Calculated properties

| crystal | space group | system | theory | remark | result | observed |
|---|---|---|---|---|---|---|
| Ge7 Si1 | P-43m, No. 215 | +0.8% equibiaxial strain in (111) | Tersoff (force field) | - | minimum optical phonon frequency ω_min at the Γ point (imaginary modes negative) 156.1 1/cm | - |
| CdMnSeTe | P3m1 | - | MACE-MPA-0 (machine-learned potential) | - | minimum optical phonon frequency ω_min at the Γ point (imaginary modes negative) 26.09 1/cm | - |
| ZrS3 | P21/m | -1% biaxial strain in the (001) plane | r2SCAN+D3(BJ) | - | minimum optical phonon frequency ω_min at the Γ point (imaginary modes negative) 83.51 1/cm | - |
| Pb2HfTiO6 | P4mm | -0.75% biaxial strain in the (100) plane | DFT (PBE) | - | minimum optical phonon frequency ω_min at the Γ point (imaginary modes negative) 39.11 1/cm; average ε∞ 6.334; static refractive index n(0) averaged over directions 2.517 | - |
| Cu1 In2 | Fm-3m, No. 225 | - | DFT (r2SCAN) | - | minimum optical phonon frequency ω_min at the Γ point (imaginary modes negative) 122.5 1/cm | - |
| Nb1 Si2 Ti1 | Cmmm, No. 65 | +2.4% equibiaxial strain in (001) | DFT (PBEsol) | - | minimum optical phonon frequency ω_min at the Γ point (imaginary modes negative) 69.01 1/cm | - |
| Hf2 La1 O6 Rb1 | P4/mmm, No. 123 | - | SevenNet-l3i5 (machine-learned potential) | - | minimum optical phonon frequency ω_min at the Γ point (imaginary modes negative) -80.55 1/cm | - |
| beta-Si3N4 | - | +2.25% equibiaxial strain in (11-20) | DFT (PBEsol) | - | minimum optical phonon frequency ω_min at the Γ point (imaginary modes negative) 169.6 1/cm; average ε∞ 4.366; static refractive index n(0) averaged over directions 2.090 | unstrained Si3N4 (P63/m): electronic permittivity = 4; unstrained Si3N4 (β, P63/m): refractive index = 2.05 (at 589 nm, least principal value) |
| As3 Ga1 In2 | I-4m2, No. 119 | - | DFT (PBE) | - | minimum optical phonon frequency ω_min at the Γ point (imaginary modes negative) 49.26 1/cm | - |
| B1 Ge2 V1 | P3m1, No. 156 | - | DFT (r2SCAN) | - | minimum optical phonon frequency ω_min at the Γ point (imaginary modes negative) 146.9 1/cm | - |
| Ca1 O6 Sr1 Zr2 | Imm2, No. 44 | 5 GPa | DFT (LDA) | - | minimum optical phonon frequency ω_min at the Γ point (imaginary modes negative) -58.59 1/cm; average ε∞ 4.673; static refractive index n(0) averaged over directions 2.162 | - |
| InY2AlN4 | P-4m2 | - | DFT (PBEsol) | - | minimum optical phonon frequency ω_min at the Γ point (imaginary modes negative) 99.24 1/cm | - |
| B1 Pt4 Y1 | P6/mmm, No. 191 | - | PET-OMat-S (machine-learned potential) | - | minimum optical phonon frequency ω_min at the Γ point (imaginary modes negative) 32.04 1/cm | - |
| Cd1 Rb1 Sb1 | P4/nmm, No. 129 | +1.2% equibiaxial strain in (001) | DFT (PBEsol) | - | minimum optical phonon frequency ω_min at the Γ point (imaginary modes negative) 39.59 1/cm | - |
| S1 Te1 W1 | - | 2D form, strained +1% along both in-plane axes | PET-MAD-S 1.6+D3(BJ) (machine-learned potential) | - | minimum optical phonon frequency ω_min at the Γ point (imaginary modes negative) 148.9 1/cm | - |
| Bi1 In3 Se1 Te5 | Cm, No. 8 | - | MACE-MPA-0+D3(BJ) (machine-learned potential) | - | minimum optical phonon frequency ω_min at the Γ point (imaginary modes negative) 19.95 1/cm | - |
| BaAg4PSb | R3m | - | PET-MAD-S 1.6 (machine-learned potential) | - | minimum optical phonon frequency ω_min at the Γ point (imaginary modes negative) 16.34 1/cm | - |
| S2 Se1 Te2 Zn5 | I-4m2, No. 119 | - | PET-OMAD-S (machine-learned potential) | - | minimum optical phonon frequency ω_min at the Γ point (imaginary modes negative) 45.74 1/cm | - |
| CdHgSe2 | P-4m2 | -3% biaxial strain in the (001) plane | DFT (PBE) | - | minimum optical phonon frequency ω_min at the Γ point (imaginary modes negative) 22.35 1/cm | - |
| Cl1 Cr1 O1 | - | 2D form | DFT (PBEsol) | - | minimum optical phonon frequency ω_min at the Γ point (imaginary modes negative) 87.05 1/cm | - |
| Hf3 O8 Zr1 | P-42m, No. 111 | +2% biaxial strain in (001), no Poisson relaxation | DFT (PBEsol) | - | minimum optical phonon frequency ω_min at the Γ point (imaginary modes negative) -25.64 1/cm; average ε∞ 5.261; static refractive index n(0) averaged over directions 2.294; birefringence n∥ − n⊥ relative to the optic axis -0.155 | - |
| Fe3 O6 Te1 | R3, No. 146 | - | SevenNet-l3i5 (machine-learned potential) | - | minimum optical phonon frequency ω_min at the Γ point (imaginary modes negative) 113.5 1/cm | - |
| Al1 Cu1 Pt1 | P3m1, No. 156 | 9 GPa | DFT (r2SCAN) | - | minimum optical phonon frequency ω_min at the Γ point (imaginary modes negative) 92.22 1/cm | - |
| As2 Ni1 | Fm-3m, No. 225 | +1.5% uniaxial deformation along [110] | DFT (PBE) | - | minimum optical phonon frequency ω_min at the Γ point (imaginary modes negative) 155.8 1/cm | - |
| Ce2 O6 Sn1 | P-3m1, No. 164 | - | DFT (PBEsol) | - | minimum optical phonon frequency ω_min at the Γ point (imaginary modes negative) 98.00 1/cm; average ε∞ 7.593; static refractive index n(0) averaged over directions 2.756 | - |
| Al1 H3 | Pnnm, No. 58 | +1% uniaxial deformation along [100] | DFT (PBEsol) | - | minimum optical phonon frequency ω_min at the Γ point (imaginary modes negative) 111.5 1/cm; average ε∞ 4.250 | - |
| K1 Li1 Nb2 O6 | R3, No. 146 | - | SevenNet-0+D3(BJ) (machine-learned potential) | - | minimum optical phonon frequency ω_min at the Γ point (imaginary modes negative) 73.74 1/cm | - |
| O5 Sb1 Ta1 | P2/m, No. 10 | - | SevenNet-l3i5+D3(BJ) (machine-learned potential) | - | minimum optical phonon frequency ω_min at the Γ point (imaginary modes negative) -74.38 1/cm | - |
| Ba2FeNbO6 | P4/mmm | - | DFT (PBEsol) | not the ground state | minimum optical phonon frequency ω_min at the Γ point (imaginary modes negative) 100.5 1/cm | - |
| Li8SnO6 | P63cm | - | rigid-ion Morse (force field) | - | minimum optical phonon frequency ω_min at the Γ point (imaginary modes negative) 58.20 1/cm | - |
| 3R-MoS2 | - | +3.6% [11-20] uniaxial strain, lateral dimensions fixed | GFN1-xTB (tight binding) | doubtful: it relaxed to a cell whose proportions differ from the given one's by over 8% | minimum optical phonon frequency ω_min at the Γ point (imaginary modes negative) 226.6 1/cm | - |
| Ge3 Si5 | P-43m, No. 215 | - | DFT (LDA) | - | minimum optical phonon frequency ω_min at the Γ point (imaginary modes negative) 99.34 1/cm | - |